At the BLYP level, Au6BSn2 [#225] shows a mean atomic volume of 20.5 A^3/atom.
According to r²SCAN, Gd2BiO2 [#139] (+0.5% strain applied along the [001] axis) has a mean atomic volume of 20.9 A^3/atom.
At the SCAN level, B19 WIr (+0.75% (100) biaxial strain) shows a mean atomic volume of 14.6 A^3/atom. In experiments on unstrained WIr (Pmma), the volume is 14.78 Å³/atom (diffraction).
According to r2SCAN+SOC, Sc2PtCuAl4 [#38] has a mean atomic volume of 16.7 A^3/atom.
At the PET-OMAD-S (machine-learned potential) level, HfZr3Au2 [P4mm] shows a mean atomic volume of 20.3 A^3/atom.
According to LDA, stannic oxide [#12] has a mean atomic volume of 13.8 A^3/atom. Experiment gives SnO2 (P42/mnm) a volume of 11.91 Å³/atom (diffraction).
According to PET-MAD-S 1.6+D3(BJ) (machine-learned potential), InAl3P4 [#38] (under an applied pressure of 1.5 GPa) has a mean atomic volume of 21.0 A^3/atom.
According to SCAN+rVV10, CdZn2Se3 [#156] (under an applied pressure of 1.5 GPa) has a mean atomic volume of 23.7 A^3/atom.
At the r²SCAN level, BeCuAgSnTe4 [#82] shows a mean atomic volume of 28.6 A^3/atom.
According to GFN1-xTB (tight binding), 4H hexagonal elemental silver (-2% (0001) biaxial strain) has a mean atomic volume of 18.6 A^3/atom. Experiment gives unstrained Ag (P63/mmc) a volume of 18.04 Å³/atom (diffraction).
At the HSE06 level, Ba2CoIr3Cu2 [#6] shows a mean atomic volume of 22.5 A^3/atom.
According to r²SCAN, V6Sn2O [Fm-3m] has a mean atomic volume of 13.9 A^3/atom.
At the TPSS level, tungsten phosphide [#109] shows a mean atomic volume of 14.4 A^3/atom. When WP (Pnma) is measured, the volume is 14.39 Å³/atom (diffraction).
According to LDA, Ba2GeSe4 [P21/m] has a mean atomic volume of 28.8 A^3/atom. Experiment gives it a volume of 30.72 Å³/atom (diffraction).
At the r2SCAN-L level, LiMgSeI [R3m] shows a mean atomic volume of 28.4 A^3/atom.
According to optB86b-vdW, ruthenium diboride [#59] (+0.5% (010) biaxial strain) has a mean atomic volume of 9.1 A^3/atom. In the lab, unstrained RuB2 (Pmmn) shows a volume of 8.97 Å³/atom (diffraction).
According to HSE06, CaPbHfZrO6 [Cm] has a mean atomic volume of 13.5 A^3/atom.
At the PBEsol level, LiAgAlGaS4 [#82] shows a mean atomic volume of 20.1 A^3/atom.
At the r2SCANh+SOC level, Pb2SeS [#12] shows a mean atomic volume of 27.8 A^3/atom.
According to PET-MAD-S 1.6+D3(BJ) (machine-learned potential), α-magnesium dichloride has a mean atomic volume of 22.1 A^3/atom. In experiments on MgCl2 (R-3m), the volume is 21.88 Å³/atom (diffraction).
At the vdW-DF-C09 level, AuPdSn [#129] shows a mean atomic volume of 18.7 A^3/atom.
At the MACE-MPA-0 (machine-learned potential) level, Ta3Ir2NiZnAl2 [#38] shows a mean atomic volume of 15.2 A^3/atom.
According to PET-OMat-S (machine-learned potential), Ta4CoSi [I422] (-0.8% uniaxial strain along [110]) has a mean atomic volume of 15.9 A^3/atom.
According to PET-OMat-S (machine-learned potential), IrPtNi2Ge2 [#99] has a mean atomic volume of 13.7 A^3/atom.